formula, symmetry, system, functional, remark, calculated band gap [eV], lab value
Ti2S2SeTe, Pm, -, r2SCAN+rVV10, -, 0.0, -
GeAsSe, Pnna, +3% uniaxial strain along [100], r2SCAN+D3(BJ), -, 1.7, -
Sc2In2Se3Te3, Pm, at 4 GPa, OFR2, -, 0.0, -
Ru3CoCu6Al2, Cm, "+4.5% uniaxial strain along [010], other dimensions held", HSE, -, 0.0, -
TiB, Pnma, -, AM05, -, 0.0, "band gap 0 eV (a metal, no gap)"
ReSSe, P3m1, -, LDA, doubtful: it relaxed to a cell whose proportions differ from the given one's by over 8%, 0.0, "ReSSe (alloy, P-1): optical gap 1.39 eV (exciton peak in optical absorption)"
Pd4AuCuSn4, Pm, +3.6% uniaxial strain along [010], HSE, -, 0.0, -
Sr2IrO4, P4/mmm, -, HSE, -, 2.1, Sr2IrO4 (I41/acd): band gap 0.62 eV (charge gap)
Sn2CdTe3, C2/c, -, r²SCAN, -, 0.0, -
C11b Ti2Pd, -, +1% uniaxial strain along [001], v2-sregTM, -, 0.0, -
CSe2, P4_2/mnm, +2.25% shear strain between [110] and [001], HSE06+D3, -, 3.3, -
Mg2AsP7, P1, -2% uniaxial strain along [001], B3LYP, -, 1.6, -